Calculated properties

With GW (G₀W₀@PBE), we obtain for wurtzite beryllium oxide (P63mc, no. 186) (+1% uniaxial deformation along [11-20]) a calculated band gap of 10.3 eV. In the lab, unstrained BeO (wurtzite, P63mc) shows a band gap of 10.6 eV.